DFT results

With PBEsol, we obtain for monoclinic TcKO3 [P2_1/m, no. 11] (remark: doubtful) a mean electron mass of 1.99 electron masses.
Calculations on Pb substituting for Al (site 4 of 4) in Ta2NbAl9 [I4/mmm] (1 in 36) with r2SCAN yield a substitution energy of 2.54 eV.
Calculations on a free-standing 2D crystal of monoclinic SnWS2Te2 [Cm, no. 8] (1 layer thick) with r²SCAN+rVV10 (remark: doubtful) yield a work function of 5.35 eV.
When Ba3SiO (orthorhombic inverse perovskite, Pnma) is measured, the band gap is 0.62 eV (ceramic, 300 K, diffuse reflectance). With MS-PBEl, we obtain for Ba3SiO [Imma] a calculated widest gap near the Fermi level of 0.227 eV and a calculated gap between filled and empty levels of 0.227 eV.
Calculations on neutral Au on the Ca site in tetragonal Al2AuPtCa [P4/nmm, no. 129] (30-atom supercell, referenced to the pure elements) with PBEsol yield a defect formation energy of 2.53 eV.
With r2SCAN, we obtain for hexagonal AgAu3Pd3 [P6_3/m, no. 176] (remark: doubtful: the average over energy may be far from the value at the Fermi level itself, and can even change the other way) a density of states within about 0.4 eV of the Fermi level of 0.637 states/eV per atom.
Calculations on the (110) facet of tetragonal Ni3Co2Fe3 [P4mm, no. 99] (6.9-Å-thick slab) with HSE06 yield a net moment of 1.98 μB per atom.
With BEEF-vdW, we obtain for the (100) facet of monoclinic InPt2Ca2 [C2/c, no. 15] (9.7-Å-thick slab) a work function of 3.43 eV.